Simulation summary

We ran PET-OMat-S (machine-learned potential) on alpha-disodium carbonate (biaxial ε∥ = -1%, (0001) plane) and found that its V/N is 13 Å3/atom. Experiment gives unstrained Na2CO3 (C2/m) a volume of 11.52 Å³/atom (diffraction). We ran r2SCAN meta-GGA on V6Ga2C in I4/mmm (-1.5% biaxial strain in the (100) plane) and found that its V/N is 13 Å3/atom. We ran OFR2 on Hf2V3Rh in R-3m and found that its V/N is 16 Å3/atom. We ran r2SCAN meta-GGA on SnGe4Si7 in Cm (biaxial ε∥ = -3%, (010) plane) and found that its V/N is 21 Å3/atom.